Calculated properties

crystal, symmetry, theory, cell volume per atom [Å³/atom], measured
Gd₇Ir₂Te₂, Imm2, r2SCAN+rVV10, 27.4, -
Cu₂GaAlTe₄, I-4, r2SCAN, 27.3, -
Sc₂₃Al₄₀PO₉₆, C222, r2SCAN, 9.9, -
ordered Hg₀.₂₅Cd₀.₇₅, P6₃/mmc, r2SCAN+rVV10, 21.6, -
double perovskite La₂NiIrO₆, -, r2SCAN+U, 12.4, -
ScSiO, P4/nmm, r2SCAN, 14.9, -
RuGe, P213, HSE06+D3, 13.5, -
ordered In₀.₅Ga₀.₅Sb, I-42d, r2SCAN+rVV10, 31.4, -
ZrTaS₄, P2/m, r2SCAN+D4, 21.3, -
Ho₄Pd₁₀In₂₁, C2/m, r2SCAN, 20.9, -
BeZnSn₂As₄, I-4, r2SCAN, 23.7, -
TiRu₃Si₂, P4/mmm, r2SCAN, 13.0, -
ordered Cd₀.₅Zn₀.₅Se, R3m, r2SCAN+rVV10, 25.3, -
Ruddlesden-Popper Ba₂SnO₄, -, r2SCAN, 16.4, volume = 16.17 Å³/atom (diffraction)
In₂TeSe₂, R-3m, r2SCAN+rVV10, 27.1, -
Cu₈ZnBe₁₅Ga₈Te₃₂, P-4, HSEsol, 24.4, -
stannite Cu2BeSnSe4, I-42m, r2SCAN+rVV10, 21.2, -
CuCdIn₄, I422, r2SCAN+rVV10, 21.8, -
HfTaAl₆, P4/mmm, r2SCAN, 16.3, -
CuAl₇, Fm-3m, r2SCAN, 15.3, -
DyPdGa, Pnma, r2SCAN, 19.4, -
Hg₇Cd₅, C2/m, r2SCAN, 24.3, -
Cu₂ZnSiTe₄, I-4, r2SCAN, 26.6, -
InNb₁₆V₁₅O₈₀, Cm, r2SCAN, 16.6, -